DFT results

NbTaAl6 (space group C2/m) / DFT-LDA / volume: 15.2 Å³ per atom
Sn4S7Se (space group Pm), +1.5% uniaxial strain along [100] / PBE+D3(BJ) / longest distance from Sn to its first shell of neighbours: 2.710 Å / mean transverse strain: -0.427 %
Ge2Sb2S5, two-dimensional crystal / DFT-LDA / electron affinity: 4.88 eV
YSc2Ga2N5 (space group R-3m) / RPBE (remark: doubtful: it includes the strain energy of another functional's geometry) / energy of formation: -0.85 eV per atom
Sn2GeSiN4 (space group Cm) / vdW-DF / mean electron mass: 0.29 electron masses
10H-zinc sulfide (space group P63mc), +1.6% biaxial strain in the (0001) plane / DFT (PBE) / theoretical smallest direct gap: 1.864 eV [experimental value: unstrained ZnS (zinc-blende, F-43m): band gap = 3.67 eV (298 K, direct, optical absorption)]
MgZn3S4 (space group P3m1) / HSE06 hybrid DFT / theoretical band gap: 3.58 eV [experimental value: Zn0.75Mg0.25S (alloy, P63mc): band gap = 3.95 eV (film, 300 K, optical transmission)]
rutile tin dioxide (space group P42/mnm), +3.6% shear strain between [001] and [100] / GW (G0W0@PBE) / theoretical band gap: 2.26 eV [experimental value: unstrained SnO2 (tetragonal, P42/mnm): band gap = 3.54 eV (300 K)]
CsCl-type AuLi (space group Pm-3m) / r2SCAN meta-GGA / volume: 15.0 Å³ per atom
MnS (manganese sulfide) (space group P63/mmc), at 10 GPa / PET-OMat-S (machine-learned potential) / volume: 12.5 Å³ per atom [experimental value: MnS (F-43m) at ambient pressure: volume = 21.95 Å³/atom (diffraction)]
Pd3NiSi8 (space group Cmmm) / PW91 / density of states within about 0.4 eV of the Fermi level: 0.334 states/eV per atom
Hg2SeTe (space group P-4m2), +3.6% shear strain between [110] and [001] / DFT (PBE) (remark: without LO-TO splitting) / top optical phonon: 136 cm⁻¹